Calculated properties

crystal & space group & system & functional & remark & result & lab value \\
\hline
F2 Mg1 & Fd$\bar{3}$m, No. 227 & - & DFT-r2SCAN & - & V/N 26.5 Å^3/atom & F2 Mg1 (P42/mnm): volume 10.73 Å³/atom (diffraction) \\
Ga1 In1 N2 & R3m, No. 160 & -1% biaxial strain in the (0001) plane & HLE17 & - & computed bandgap energy 0.63 eV & In0.5Ga0.5N (alloy, wurtzite, P63mc): band gap 1.75 eV (film, 295 K, optical absorption) \\
Ag3SO4F & P-43m & -1% uniaxial strain along [110] & TM & - & computed bandgap energy 0.65 eV & - \\
Hf1 In1 N2 & P4/mmm, No. 123 & - & DFT (LDA) & - & density of states within about 0.4 eV of the Fermi energy 0.264 states/eV per atom; enthalpy of mixing ΔH$_{mix}$ from the Fm$\bar{3}$m end members HfN and InN 211.9 meV per atom & - \\
Ag2 Mg1 S4 Si1 & I$\bar{4}$2m, No. 121 & - & PET-OMat-S+D3(BJ) (machine-learned potential) & - & bulk elastic modulus 65 GPa & - \\
As1 B2 P1 & P$\bar{4}$m2, No. 115 & +1.5% biaxial strain in the (100) plane, other dimensions held & DFT-HSE06 & without LO-TO splitting & highest phonon wavenumber at q = 0 (without LO–TO splitting) 769 cm⁻¹ & - \\
Ba2 Cl2 Te1 & P$\bar{3}$m1, No. 164 & - & PET-OMat-S (machine-learned potential) & without LO-TO splitting & highest phonon wavenumber at q = 0 (without LO–TO splitting) 149 cm⁻¹ & - \\
Al2TaC3 & P-3m1 & +1% biaxial strain in the (10-10) plane & DFT-HSE06 & - & computed bandgap energy 0.00 eV & - \\
Mg1 Nb2 Ni3 & P4/mmm, No. 123 & +1.6% biaxial strain in the (001) plane & HSEsol & - & density of states within about 0.2 eV of the Fermi energy 0.521 states/eV per atom; elastic strain energy 5.839 meV per atom; mean biaxial stress (tension positive) 4.250 GPa & - \\
Al5PSb4 & I-4 & - & DFT-r2SCAN & without LO-TO splitting & highest phonon wavenumber at q = 0 (without LO–TO splitting) 391 cm⁻¹ & - \\
S1 Te3 V2 & P$\bar{3}$m1, No. 164 & - & DFT-r2SCAN & doubtful: it includes the strain energy of another functional's geometry & heat of formation -0.54 eV per atom & - \\
Cd1 Hg2 Te4 Zn1 & R3m, No. 160 & - & PET-OMAD-S (machine-learned potential) & without LO-TO splitting & highest phonon wavenumber at q = 0 (without LO–TO splitting) 180 cm⁻¹ & - \\
Pb5 S3 Se2 & R$\bar{3}$m, No. 166 & - & optB88-vdW & - & computed direct gap E$_g$,dir 0.533 eV & - \\
Nb2Ru & P-3m1 & - & DFT-r2SCAN & without LO-TO splitting & highest phonon wavenumber at q = 0 (without LO–TO splitting) 246 cm⁻¹ & - \\
Li3 Pb1 & Fm$\bar{3}$m, No. 225 & at 3 GPa & DFT-r2SCAN & - & density of states within about 0.2 eV of the Fermi energy 0.288 states/eV per atom; Fermi-surface average of v$_F$ 9.101 10⁵ m/s & - \\
Br5 Fr2 Li3 & C2/m, No. 12 & - & r2SCAN+D3(BJ)-ATM & - & electron effective mass 0.35 m₀ & - \\